Computed values

| Crystal | Space group | System | experiment | Functional | Calculated energy band gap [eV] |
|---|---|---|---|---|---|
| Ga2GeTe | I-42d | - | - | HSE06 hybrid DFT | 1.0 |
| TiRh8 | - | (110)-oriented film, ~11 Å slab cut parallel to the {100} planes of the cubic parent structure | - | DFT (PBEsol) | 0.0 |
| Ta4MnSi | P4/mcc | (101) surface, 3.9 Å film | - | r2SCAN meta-GGA | 0.0 |
| (010) Ba2Si surface | Pnma, No. 62 | 13.2 Å thick film | - | HSEsol | 0.3 |
| (001) YRh4Ge2 surface | P42/mnm, No. 136 | 7.7 Å thick film | - | HSE06 hybrid DFT | 0.0 |
| SrCa2Zn2Si2 | R-3m | - | - | HSE06 hybrid DFT | 0.0 |
| In2BiSbO4 | P2/m, No. 10 | - | - | SCAN | 0.0 |
| (010) HfSiC2 surface | Pmc21, No. 26 | 18.6 Å thick film | - | DFT (PBEsol) | 0.2 |
| (11-20) CuHfNS surface | R-3m, No. 166 | 5.4 Å thick film | - | HSE06 hybrid DFT | 1.4 |
| CaAl2Si2-type BaMg2As2 | P-3m1 | - | - | HSE06 hybrid DFT | 1.7 |
| ZrFeGa | P-62m, No. 189 | - | - | DFT-LDA | 0.0 |
| PdAg5Sn2 | P3m1, No. 156 | - | - | HSE06 hybrid DFT | 0.0 |
| (100) HfWO4 surface | Cmmm, No. 65 | 10.2 Å thick film | - | DFT (PBEsol) | 0.0 |
| TaS5 | P21/m | - | - | HSE06+D3(BJ) | 0.0 |
| Pt7Ag2 | P-31m | - | - | HSEsol | 0.0 |
| ThNAt | P4/nmm | sheet, 2 layers | - | r²SCAN+rVV10 | 3.0 |
| (001) BaMoO4 surface | P21/m, No. 11 | 22.4 Å thick film | bulk BaMoO4 (I41/a): band gap = 4.43 eV (Urbach fit of absorption edge) | HSE06 hybrid DFT | 5.7 |
| MgCu6Zn6 | P6/mmm | (10-11) surface, 11.4 Å film | - | HSE06 hybrid DFT | 0.0 |
| (11-20) Pb2SnS2Te surface | P-3m1, No. 164 | 4.3 Å thick film | - | HSE06 hybrid DFT | 2.0 |
| (10-10) TiPdAl surface | P63/mmc, No. 194 | 15.4 Å thick film | - | HSE06 hybrid DFT | 0.0 |
| SbSeCl | C2/m, No. 12 | - | - | PBEsol+D3(BJ) | 0.8 |
| SnSe2 | Fdd2, No. 43 | - | SnSe2 (1T layered hexagonal (trigonal), P-3m1): band gap = 1.0 eV (optical absorption) | r²SCAN0 | 3.2 |
| Ni3P | - | (001)-oriented film, roughly 10 Å in thickness, outermost Ni sites occupied by Pt | - | HISS | 0.0 |
| (110) IrCoPtAl surface | P4mm, No. 99 | 5.9 Å thick film | - | HISS | 0.0 |